DFT (PBEsol) gives intermetallic CoTiCu2 [Pmmm] (cell parameters taken from CoNiCu2) a net spin moment of 0.06 μB per atom. DFT (PBE) predicts that Zn2SSe [P3m1] has a calculated minimum direct energy gap of 1.451 eV. GW (G0W0@PBE) gives potassium bismuth fluoride (KBiF4) [R-3m] a calculated band gap of 7.27 eV. DFT (PBE) gives CrKP2S7 [C2] a net spin moment of 0.27 μB per atom. DFT (PBEsol) predicts that In2Ni3PBr [R3m] has an average DOS within approximately ±0.2 eV of the Fermi level of 0.464 states/eV per atom, a shear modulus (VRH average) of 38.39 GPa, a Hill-averaged Young's modulus of 100.2 GPa, an elastic modulus C11 of 131.4 GPa, an elastic modulus C12 of 59.39 GPa and an elastic modulus C13 of 58.54 GPa. GFN1-xTB (tight binding) predicts that zinc-blende GaAs [F-43m] (-1% biaxial strain in the (110) plane) has a lowest optical phonon frequency at Γ (imaginary shown as negative) of 214.7 1/cm. r²SCAN+D4 predicts that L12-ordered CuAu3 ([001] axis strained uniaxially by +1%) has a cell volume per atom of 16.0 Å^3/atom. Experiment gives unstrained CuAu3 (Pm-3m) a volume of 15.76 Å³/atom (diffraction). DFT (PBEsol) gives intermetallic TiPdAgIn [F-43m] (at 4 GPa) (remark: without LO-TO splitting) a maximum zone-center phonon frequency (no LO-TO splitting) of 198 1/cm. DFT (PBEsol) gives zirconium niobium titanium silicide (Zr3NbTi4Si8) [Pmm2] (ε_biax = +1.6% in the (001) plane) an average DOS within approximately ±0.4 eV of the Fermi level of 0.578 states/eV per atom. PBEsol+SOC gives tungsten mononitride [P-6m2] (cell parameters taken from TaN) an average DOS within approximately ±0.2 eV of the Fermi level of 0.559 states/eV per atom and a Fermi-surface average of vF of 6.222 10⁵ m/s. PBE0@PBE predicts that table salt [P63/mmc] (input structure: wurtzite (B4)) has a calculated band gap of 6.79 eV. When NaCl (Fm-3m) is measured, the band gap is 8.7 eV (single crystal, direct). PBE+D3 gives wurtzite beryllium telluride a calculated minimum direct energy gap of 3.388 eV. In the lab, BeTe (F-43m) shows a smallest direct gap of 4.1 eV (298 K).